DFT results

When tetragonal magnesium gallium selenide (MgGa$_2$Se$_4$) [I-42m] is calculated with DFT-PBE, the atomic volume is 26.1 Å³ per atom.
We ran DFT-PBEsol on Ba2SnTiO6 [Amm2] and found that its atomic volume is 13.4 Å³ per atom.
We ran SevenNet-l3i5 (machine-learned potential) on rhombohedral Zn$_3$Sc$_2$O$_6$ [R3m] and found that its atomic volume is 12.6 Å³ per atom.
When Sn2GePb5 [Pmm2] (+3% biaxial strain in the (001) plane) is calculated with MACE-MPA-0 (machine-learned potential), the atomic volume is 38.7 Å³ per atom.
We ran DFT-PBE on monoclinic MgCuW$_2$O$_8$ [P2] and found that its atomic volume is 11.3 Å³ per atom.
We ran DFT-PBE on cubic Sr$_2$ZnMoO$_6$ (ε$_{biax}$ = -2% in the (110) plane) and found that its atomic volume is 12.6 Å³ per atom. In the lab, unstrained Sr2ZnMoO6 (I4/m) shows a volume of 12.46 Å³/atom (diffraction).
We ran DFT-r2SCAN on Ag2InSb [I4/mmm] (at 4 GPa) and found that its atomic volume is 20.6 Å³ per atom.
When D019 Mg$_{0.25}$Cd$_{0.75}$ [P6$_3$/mmc] is calculated with DFT-PBE, the atomic volume is 21.9 Å³ per atom. In the lab, it shows a volume of 21.22 Å³/atom (diffraction).
When PdSi [Pmmn] (at 8 GPa) is calculated with DFT-PBE, the atomic volume is 13.9 Å³ per atom. As measured, PdSi (Pnma) at ambient pressure has a volume of 14.65 Å³/atom (diffraction).
When trigonal YTi$_2$Si$_2$ [P-3m1] is calculated with DFT-PBEsol, the atomic volume is 20.2 Å³ per atom.
When Hg4PbSiP4 [Amm2] is calculated with PET-OMAD-S (machine-learned potential) (remark: doubtful: the cell's symmetry or starting geometry may have kept it from a lower structure), the atomic volume is 23.1 Å³ per atom.
We ran DFT-PBEsol on MAX-phase Ti$_2$AlN (ε$_{biax}$ = -1% in the (10-10) plane) and found that its atomic volume is 12.7 Å³ per atom.
When tetragonal tin diselenide (SnSe$_2$) [P4$_2$/mnm] is calculated with DFT-PBEsol, the atomic volume is 27.4 Å³ per atom. Experiment gives SnSe2 (P-3m1) a volume of 25.73 Å³/atom (diffraction).
When tetragonal Ba1 Hf2 O6 Sr1 [P4/mmm] (uniaxial strain ∥ [110]: -1%) is calculated with DFT-PBE, the atomic volume is 14.4 Å³ per atom.
We ran MACE-MPA-0 (machine-learned potential) on TeSeMoO9 [Amm2] and found that its atomic volume is 13.6 Å³ per atom.
We ran DFT-r2SCAN on rhombohedral MgSnSb$_2$ [R3m] and found that its atomic volume is 34.8 Å³ per atom.